Q: What does r²SCAN+rVV10 give for a Pb(Bi) center in RbK₂BiI₆ [R3] (1 in 4)?
A: The theoretical widest DOS gap near the Fermi level EF is 2.812 eV and the theoretical energy gap between occupied and unoccupied states is 0.231 eV.

Q: What does DFT (LDA) give for a Va(Sc)⁰ center (site 2 of 2) in Sc₂S [P6₃mc] (24-atom cell, Sc-rich) (remark: doubtful: it includes the strain energy of another functional's geometry)?
A: The E_form is 2.48 eV.

Q: What does WC give for the (110) facet of VMn₅Ga₄ [P4/mmm] (8.0 Å film) (remark: doubtful)?
A: The work function is 4.59 eV.

Q: What does DFT (r2SCAN) give for an In(Bi)⁰ center in In₅Bi [R32] (24-atom cell, In-rich) (remark: doubtful: it includes the strain energy of another functional's geometry)?
A: The E_form is 0.18 eV.

Q: What does DFT-PBEsol give for NbNi₁₇ [Amm2] (close pair)?
A: The shortest Nb–Nb distance is 2.736 Å.

Q: What does DD-r²SCANH give for a N(O) center in Cs₂UO₂Cl₄ [C2/m] (12.5% N)?
A: The theoretical energy gap between occupied and unoccupied states is 4.247 eV, the total magnetic moment per cell is 1 Bohr magnetons and the highest spin moment of any atom is 0.528 Bohr magnetons.

Task: estimate the optPBE-vdW result for In substituting for Sc in wolframite-type ScNbO4 [P2/c] (1 in 4) (remark: doubtful: it includes the strain energy of another functional's geometry).
Answer: substitution energy 5.36 eV

Task: estimate the DFT (LDA) result for the (10-10) facet of AgSb₃ [R-3m] (12.1 Å film).
Answer: work function 4.36 eV

Task: estimate the DFT (r2SCAN) result for the (110) facet of Hf₃Cr₂N₅ [I4/mmm] (8.8 Å film) (remark: doubtful).
Answer: spin polarization near the Fermi level 10.08 %

Q: What does DFT-PBEsol give for the (11-20) facet of Sm₂CN₂O₂ [P-3m1] (9.5 Å film)?
A: The work function is 3.71 eV.

Task: estimate the r²SCAN+rVV10 result for MoBr₄ [C2/m].
Answer: G_VRH 11.36 GPa, Hill-averaged Young's modulus 28.95 GPa, highest spin moment of any atom 0.827 Bohr magnetons and Hill-averaged Poisson ratio 0.274

Q: What does r²SCAN+rVV10 give for the (110) facet of ScZr₂Co [Pnma] (7.6 Å film)?
A: The work function is 3.88 eV.

Q: What does r²SCAN-L give for Cu3SbS4 [Pmn21]?
A: The DOS near EF (about ±0.4 eV) is 0.321 states/eV per atom.

Task: estimate the DFT-PBEsol result for an Al(Si) center in SrRh₂SiGe [Cmme] (1 in 6).
Answer: DOS near EF (about ±0.4 eV) 0.472 states/eV per atom

Q: What does PET-OMAD-S (machine-learned potential) give for an Au(Pt) center (site 1 of 2) in D024 TiPt₃ [P6₃/mmc] (1 in 24)?
A: The substitution energy is 0.86 eV.

Q: What does DFT-PBEsol give for NaPrTiO₄ [P4/nmm]?
A: The lattice constant a is 3.711 Å, the unit-cell edge length c is 12.90 Å, the mass per unit volume is 5.153 g/cm³, the average nearest-neighbor distance is 2.014 Å and the shortest nearest-neighbor distance is 1.749 Å.
As measured, it has a = 3.769, c = 12.94 Å (single crystal, single-crystal X-ray diffraction).